## GaS in R-3m, sheet, 1 layer
HSE06@PBE results
electron affinity (EA): 3.35 eV

## PtNiSi (100) in I-4m2, film thickness 7.8 Å
PBEsol results
theoretical band gap: 0.00 eV
experiment: bulk PtNiSi (P-62m): band gap = 0 eV (metallic, no gap)

## NbW3S4Se4 in Cm, ultrathin sheet, 1-layer slab
r²SCAN+D3(BJ) results
energy of cleavage: 0.48 J/m2

## orthorhombic magnesium germanium nitride (010) in Pna2_1, film thickness 16.6 Å
PBEsol results
electron affinity (EA): 3.27 eV

## WPdSi in P-62m
PET-OMat-S (machine-learned potential) results
Hill shear modulus: 100.3 GPa
isotropic Young's modulus in the Voigt–Reuss–Hill (VRH) scheme: 261.5 GPa
elastic modulus C11: 343.3 GPa
elastic modulus C12: 151.6 GPa
elastic modulus C13: 177.8 GPa
elastic modulus C33: 297.8 GPa

## La2Mg3Cd5 in Amm2
PBEsol results
E_f: -0.18 eV per atom

## SnZnSeTe (11-20) in R3m, film thickness 4.1 Å
PBE results
theoretical lowest direct band-gap energy E_dir: 1.673 eV

## Pb2TeS (11-20) in R-3m, film thickness 6.5 Å
PBEsol results
work function Φ: 4.42 eV

## sodium orthotitanate (Na4TiO4) in P-1
PBEsol results
E_f: -2.13 eV per atom

## hexagonal lanthanum oxysulphide (10-11), film thickness 9.3 Å
LDA results
electron affinity (EA): 2.27 eV

## Ag3Sn (100) in Pmmn, film thickness 7.2 Å
PBEsol results
surface energy σ: 0.80 J/m2

## WC-type tantalum monoarsenide (11-20), film thickness 6.8 Å
PBE results
valence band maximum below the vacuum level: 4.53 eV

## TiNb3Al2C2 in P3m1, Nb_i (q = 0), 32-atom host supercell
PBE results
electronic density of states near the Fermi level (within about 0.4 eV): 0.426 states/eV per atom

## barium dichloride (BaCl2) in Pnma
LDA results
E_f: -2.82 eV per atom
experiment: formation enthalpy = -858.6 kJ/mol

## cesium titanium(IV) chloride (Cs2TiCl6) in Fm-3m, (111) surface, film thickness 17.6 Å
HSE06 results
theoretical band gap: 3.69 eV
experiment: Cs2TiCl6 (Fm-3m): optical gap = 2.54 eV (film, optical absorption onset)

## 3C-metallic silver, Co_Ag, sublattice concentration 1/27
vdW-DF-cx results
remark: doubtful: it includes the strain energy of another functional's geometry
substitution energy: 1.51 eV

## CuBiOTe in P4/nmm, Pb_Cu, sublattice concentration 1/8
PBE results
substitution energy: 0.70 eV

## HfZrN2 in P4/mmm
PET-OMat-S (machine-learned potential) results
bulk modulus K: 247 GPa

## GaSb in I-4m2, (100) surface, 13.6 Å film
r²SCAN+D3(BJ) results
work function Φ: 4.29 eV
experiment: GaSb (F-43m): work function = 4 eV (single crystal, (100) face, p-type)

## oP10-iron tetraboride (010), film thickness 7.9 Å
PBEsol results
electronic density of states near the Fermi level (within about 0.2 eV): 0.330 states/eV per atom
spin polarization around the Fermi energy: -16.90 %
maximum local spin moment: 0.470 μ_B

## copper diphosphide (CuP2) in P2_1/c, Cu_i (q = 0), phosphorus-rich, 24 atoms/cell
LDA results
remark: doubtful: it includes the strain energy of another functional's geometry
defect formation energy: 1.72 eV

## chalcopyrite copper aluminium disulphide in I-42d
PBE results
a-axis length: 5.350 Å
length of lattice vector c: 10.57 Å
experiment: a = 5.323 Å

## ZrWC in P3m1, v_Zr (q = 0), vs. pure elements, 27 atoms/cell
PBEsol results
defect formation energy: 4.47 eV

## FeCu4Al5 in P4/mmm, Ru substituting for Fe, 1 in 4
r2SCAN results
substitution energy: -1.25 eV